Measurements on YGa (Cmcm) find a = 4.302, b = 10.86, c = 4.073 Å (on the paper's own axes). YGa (No. 63) was studied in PBEsol, where its lattice parameter a equals 4.276 Å, its cell length b equals 10.785 Å and its cell length c equals 4.018 Å.
Measurements on H3PO4 (P21/c) find a formation enthalpy of -1279 kJ/mol (298.15 K). Within PBE0, H3PO4 (No. 14) is found to have an E_form of -1.6 eV per atom.
Within r2SCAN, inverse spinel MgIn2S4 (No. 74) is found to have an E_form of -1.0 eV per atom.
As measured, VPt3 (I4/mmm) has a formation enthalpy of -110 kJ/mol (direct synthesis calorimetry at 1473 K). Within BEEF-vdW, with its ensemble's spread, TiAl3-type VPt3 is found to have an E_form of -0.4 eV per atom.
huntite-type GdFe3(BO3)4 was studied in vdW-DF3-opt2, where its E_form equals -2.2 eV per atom.
In experiments on La2O2S (P-3m1), the volume is 19.70 Å³/atom (diffraction). hexagonal La2O2S was studied in r2SCANh, where its average volume per atom equals 20 Å³ per atom.
C15 YbAl2 was studied in PBE+D3, where its average volume per atom equals 19 Å³ per atom.
Within MS2, PbSiO3 (No. 13) is found to have a theoretical band gap Eg of 3.2 eV.
In the lab, B4C (R-3m) shows a band gap of 2.09 eV (boron carbide, exact stoichiometry not stated; later revised value). Within B3LYP, B4C (No. 8) (with r2SCAN cell and atomic positions) is found to have a theoretical smallest direct band-gap energy Eg,dir of 4.73 eV.
Experimentally, LaRu2 (Fd-3m) has a = 7.702 Å (experimental value quoted from Compton and Matthias). C15 LaRu2 was studied in r2SCAN+D4, where its lattice parameter a equals 7.660 Å.
Within rev-vdW-DF2, SeO2 (No. 135) is found to have a theoretical smallest direct band-gap energy Eg,dir of 3.66 eV.
When PbF2 (Fm-3m) is measured, the longitudinal speed of sound is 3.407 km/s (fluorite, 298 K, Hill average of single-crystal elastic constants, resonance), the transverse speed of sound is 1.717 km/s (fluorite, 300 K, Hill average of single-crystal elastic constants, ultrasonic pulse) and the Debye temperature is 225 K (cubic, single crystal). beta-PbF2 was studied in vdW-DF2, where its longitudinal sound velocity equals 3.60 km/s, its shear sound velocity equals 1.74 km/s and its TD equals 219 K.
beta-Nb3Br8 was studied in PBE+D3, where its E_form equals -0.9 eV per atom.
Bi4Si3O12 (No. 220) was studied in PBEsol, where its K0 equals 65 GPa.
In experiments on ZrCl4 (P2/c), a = 6.361, b = 7.407, c = 6.256 Å (X-ray diffraction, on the paper's own axes). Within optB86b-vdW, ZrCl4 (No. 13) is found to have a lattice parameter a of 6.310 Å, a cell length b of 7.369 Å, a cell length c of 6.206 Å and a lattice angle β of 108.86 degrees.
Within PBE, LaIn3 (No. 221) is found to have an average volume per atom of 28 Å³ per atom.
In experiments on Tl2SnS3 (C2/m), the band gap is 1.44 eV (monoclinic). Within HSE06+D3, Tl2SnS3 (No. 12) is found to have a theoretical smallest direct band-gap energy Eg,dir of 1.51 eV.
Within r2SCAN+D4, B1 FeO (remark: in its own antiferromagnetic order) is found to have a net magnetic moment μ of 0.0 μ_B/atom.
Within BLYP, Li2GeO3 (Cmc21) is found to have a K0 of 64 GPa.
Within HSEsol, CsHoZnTe3 (No. 63) is found to have an E_form of -1.3 eV per atom.
tenorite (CuO) was studied in LDA, where its net magnetic moment μ equals 0.0 μ_B/atom.
Within OFR2, rock salt HfC (No. 225) is found to have an average volume per atom of 12 Å³ per atom.
When UAs2 (P4/nmm) is measured, the formation enthalpy is -252 kJ/mol (298 K). UAs2 (No. 129) was studied in r2SCANh, where its E_form equals -1.1 eV per atom.
ReCl3 (No. 166) was studied in rVV10, where its theoretical smallest direct band-gap energy Eg,dir equals 0.82 eV.
Experiment gives BiTaO4 (P-1) a band gap of 3.06 eV (powder, UV-vis diffuse reflectance). BiTaO4 (No. 52) (with r2SCAN cell and atomic positions) was studied in G0W0 from r2SCAN, where its theoretical smallest direct band-gap energy Eg,dir equals 4.67 eV.
Experiment gives Dy2S3 (Pnma) a band gap of 1.77 eV (orthorhombic). Within B3LYP, alpha-Dy2S3 (remark: 4f levels left out) is found to have a theoretical smallest direct band-gap energy Eg,dir of 2.05 eV.
In the lab, MgO (Fm-3m) shows a refractive index of 1.74 (mean index). MgO (Fm-3m) (on the r2SCAN structure) was studied in r2SCAN with independent particles and HSE06's gap, at long wavelengths, where its RI equals 1.68 and its double refraction equals 0.000.
Experimentally, Ga2Sn2S5 (Pna21) has a volume of 23.33 Å³/atom (diffraction). Within PBEsol, Ga2Sn2S5 (No. 33) is found to have an average volume per atom of 23 Å³ per atom.
Within vdW-DF3-opt2, KYbW2O8 (C2/c) is found to have a spin moment per Yb atom of 0.83 μ_B.
Nb3Se5Cl7 (P21/m) was studied in BLYP (remark: it relaxed far from the starting structure), where its E_form equals -1.1 eV per atom.
Within BLYP, rock salt TmTe (No. 225) (4f in valence) is found to have a spin moment per Tm atom of 1.10 μ_B.
Measurements on AgI (P63mc) find a band gap of 2.8 eV. Within PBE0, beta-AgI (cell and ions relaxed in r2SCAN+rVV10) is found to have a theoretical smallest direct band-gap energy Eg,dir of 3.19 eV.